When C5H5BrClN in Pca21, orthorhombic is calculated with r²SCAN+D3(BJ), the lattice parameter a is 14.12 Å, the b lattice parameter is 4.374 Å, the unit-cell parameter c is 10.40 Å, the density ρ is 2.011 g/cm³, the average distance from each atom to its closest neighbor is 1.224 Å and the shortest H nearest-neighbour distance is 1.070 Å. In experiments on it, a = 14.274, b = 4.44, c = 10.581 Å (297 K, diffraction, on the paper's own axes).
We ran r2SCAN meta-GGA on iron indium gallium boride (Fe6InGaB) in P-6, hexagonal (spin-polarized, FM) and found that its lattice parameter a is 6.640 Å, its unit-cell parameter c is 2.949 Å, its density ρ is 7.823 g/cm³ and its average distance from each atom to its closest neighbor is 2.289 Å.
We ran r2SCAN meta-GGA on SnGe4S3Te2 in R3m, rhombohedral (+1.6% (0001) biaxial strain) and found that its lattice parameter a is 4.057 Å, its unit-cell parameter c is 52.41 Å, its density ρ is 5.073 g/cm³, its average distance from each atom to its closest neighbor is 2.698 Å, its shortest S nearest-neighbour distance is 2.595 Å and its longest center-to-vertex distance in the S coordination polyhedron is 3.103 Å.
We ran DFT (PBEsol) on Mn13Fe3 intermetallic in Amm2, orthorhombic (+1.2% (100) biaxial strain) (remark: doubtful) and found that its lattice parameter a is 6.918 Å, its b lattice parameter is 6.953 Å, its unit-cell parameter c is 7.091 Å, its density ρ is 8.585 g/cm³, its average distance from each atom to its closest neighbor is 2.440 Å and its shortest Mn nearest-neighbour distance is 2.432 Å.
When VCo3 in Pm-3m is calculated with r2SCAN meta-GGA, the lattice parameter a is 3.477 Å, the density ρ is 8.996 g/cm³, the average distance from each atom to its closest neighbor is 2.459 Å, the shortest V nearest-neighbour distance is 2.459 Å and the longest center-to-vertex distance in the V coordination polyhedron is 2.459 Å. Experiment gives it a = 3.564 Å (polycrystal, X-ray diffraction).
We ran DFT (PBEsol) on Pb5SnS5Se in P3m1, trigonal and found that its lattice parameter a is 4.175 Å, its unit-cell parameter c is 20.48 Å, its density ρ is 7.487 g/cm³ and its average distance from each atom to its closest neighbor is 2.930 Å.
We ran HSE06 hybrid DFT on calcium bismuth titanium oxide (CaBi2TiO6) in R3, rhombohedral and found that its lattice parameter a is 5.786 Å, its unit-cell parameter c is 14.68 Å, its density ρ is 7.046 g/cm³, its average distance from each atom to its closest neighbor is 2.065 Å, its shortest O nearest-neighbour distance is 1.883 Å and its longest center-to-vertex distance in the O coordination polyhedron is 2.421 Å.
When stannite Cu2ZnGeSe4 in I-42m, tetragonal (+2.25% (110) biaxial strain) is calculated with r2SCAN meta-GGA, the lattice parameter a is 5.598 Å, the unit-cell parameter c is 11.44 Å, the density ρ is 5.385 g/cm³, the average distance from each atom to its closest neighbor is 2.427 Å, the shortest Se nearest-neighbour distance is 2.417 Å and the longest center-to-vertex distance in the Se coordination polyhedron is 2.517 Å. Measurements on unstrained Cu2ZnGeSe4 (stannite, I-42m) find a density of 5.52 g/cm³ (X-ray). Measurements on unstrained Cu2ZnGeSe4 (I-42m) find a = 5.611, c = 11.051 Å (295 K, X-ray powder diffraction).
When hafnium platinum germanide (Hf2PtGe) in P21/m, monoclinic is calculated with r2SCAN meta-GGA, the lattice parameter a is 5.406 Å, the b lattice parameter is 3.844 Å, the unit-cell parameter c is 7.716 Å, the density ρ is 13.72 g/cm³, the average distance from each atom to its closest neighbor is 2.666 Å and the cell angle beta (conventional cell) is 109.4 deg.
When Ti6W5Al intermetallic in Immm, orthorhombic (uniaxially strained by +3% along [100]) is calculated with r2SCAN meta-GGA, the lattice parameter a is 4.683 Å, the b lattice parameter is 6.245 Å, the unit-cell parameter c is 13.28 Å, the density ρ is 10.54 g/cm³, the average distance from each atom to its closest neighbor is 2.660 Å and the shortest Al nearest-neighbour distance is 2.795 Å.
We ran DFT (PBEsol) on chromium silver oxide (Cr3AgO8) in C2/m, monoclinic and found that its lattice parameter a is 8.415 Å, its b lattice parameter is 5.459 Å, its unit-cell parameter c is 6.861 Å, its density ρ is 4.136 g/cm³, its average distance from each atom to its closest neighbor is 1.715 Å and its cell angle beta (conventional cell) is 93.32 deg.
When FePt4Pd intermetallic in P4/mmm, tetragonal (all spins aligned parallel) is calculated with DFT (PBEsol), the lattice parameter a is 2.722 Å, the unit-cell parameter c is 11.63 Å, the density ρ is 18.15 g/cm³ and the average distance from each atom to its closest neighbor is 2.674 Å.
We ran DFT (PBEsol) on MnAu4Mg3 intermetallic in I4/mmm, tetragonal and found that its lattice parameter a is 4.559 Å, its unit-cell parameter c is 12.90 Å, its density ρ is 11.34 g/cm³, its average distance from each atom to its closest neighbor is 2.775 Å, its shortest Au nearest-neighbour distance is 2.767 Å and its longest center-to-vertex distance in the Au coordination polyhedron is 3.315 Å.
When tantalum silicide (TaSi2) in C2/m, monoclinic is calculated with r2SCAN meta-GGA, the lattice parameter a is 9.374 Å, the b lattice parameter is 2.807 Å, the unit-cell parameter c is 8.217 Å, the density ρ is 8.045 g/cm³, the average distance from each atom to its closest neighbor is 2.581 Å and the cell angle beta (conventional cell) is 115.1 deg. Experiment gives TaSi2 (P6222) a density of 9.14 g/cm³ (given as specific gravity).
We ran r2SCAN meta-GGA on TaNb5Mo6 intermetallic in Immm, orthorhombic (+1.5% (100) biaxial strain) and found that its lattice parameter a is 4.479 Å, its b lattice parameter is 6.540 Å, its unit-cell parameter c is 13.85 Å, its density ρ is 9.994 g/cm³, its average distance from each atom to its closest neighbor is 2.772 Å and its shortest Ta nearest-neighbour distance is 2.775 Å.
When BaCuAg2In intermetallic in I4mm, tetragonal (uniaxially strained by -3% along [001]) is calculated with r2SCAN meta-GGA, the lattice parameter a is 5.005 Å, the unit-cell parameter c is 9.637 Å, the density ρ is 7.311 g/cm³, the average distance from each atom to its closest neighbor is 2.784 Å, the shortest Cu nearest-neighbour distance is 2.601 Å and the longest center-to-vertex distance in the Cu coordination polyhedron is 2.666 Å.
When HfRu2Cu intermetallic in P4/mmm, tetragonal is calculated with r2SCAN meta-GGA, the lattice parameter a is 3.916 Å, the unit-cell parameter c is 3.800 Å, the density ρ is 12.66 g/cm³, the average distance from each atom to its closest neighbor is 2.728 Å, the shortest Ru nearest-neighbour distance is 2.728 Å and the longest center-to-vertex distance in the Ru coordination polyhedron is 2.769 Å.
When niobium sulfide (NbS2) in R-3m, rhombohedral is calculated with r²SCAN+D3(BJ), the lattice parameter a is 3.370 Å, the unit-cell parameter c is 18.13 Å, the density ρ is 4.385 g/cm³, the average distance from each atom to its closest neighbor is 2.473 Å, the shortest S nearest-neighbour distance is 2.473 Å and the longest center-to-vertex distance in the S coordination polyhedron is 2.473 Å. Experiment gives NbS2 (rhombohedral, R3m) a density of 4.4 g/cm³ (298 K).
When Fe3Ir13 intermetallic in Amm2, orthorhombic is calculated with r2SCAN meta-GGA, the lattice parameter a is 7.624 Å, the b lattice parameter is 7.597 Å, the unit-cell parameter c is 7.696 Å, the density ρ is 19.87 g/cm³ and the average distance from each atom to its closest neighbor is 2.677 Å.
When GaAl4As4Sb in Imm2, orthorhombic (-1.5% (001) biaxial strain) is calculated with HSE06 hybrid DFT, the lattice parameter a is 4.023 Å, the b lattice parameter is 4.023 Å, the unit-cell parameter c is 29.22 Å, the density ρ is 4.207 g/cm³, the average distance from each atom to its closest neighbor is 2.473 Å and the shortest As nearest-neighbour distance is 2.457 Å.
When yttrium scandium indium nitride (YScIn2N4) in R3m, rhombohedral is calculated with r2SCAN meta-GGA, the lattice parameter a is 3.329 Å, the unit-cell parameter c is 64.27 Å, the density ρ is 6.775 g/cm³, the average distance from each atom to its closest neighbor is 2.324 Å, the shortest Sc nearest-neighbour distance is 2.273 Å and the longest center-to-vertex distance in the Sc coordination polyhedron is 2.323 Å.
When CoAu5 intermetallic in P4/mmm, tetragonal is calculated with DFT (PBEsol), the lattice parameter a is 2.839 Å, the unit-cell parameter c is 11.89 Å, the density ρ is 18.10 g/cm³ and the average distance from each atom to its closest neighbor is 2.745 Å.
When monoclinic WO3 in P21/c, monoclinic (+0.5% (010) biaxial strain) is calculated with DFT (PBEsol), the lattice parameter a is 7.681 Å, the b lattice parameter is 7.494 Å, the unit-cell parameter c is 10.84 Å, the density ρ is 6.973 g/cm³, the average distance from each atom to its closest neighbor is 1.798 Å and the shortest W nearest-neighbour distance is 1.783 Å. Experiment gives WO3 (monoclinic, P21/c) a = 7.297, b = 7.528, c = 7.68 Å (powder, P21/n setting, XRD Rietveld refinement, on the paper's own axes). Experiment gives unstrained WO3 (P21/c) a density of 7.27 g/cm³ (X-ray density).
We ran r2SCAN meta-GGA on NbCrN in P4/nmm and found that its lattice parameter a is 3.007 Å, its unit-cell parameter c is 7.365 Å, its density ρ is 7.922 g/cm³ and its average distance from each atom to its closest neighbor is 2.076 Å. Experiment gives it a = 3.029, c = 7.36 Å (powder X-ray diffraction).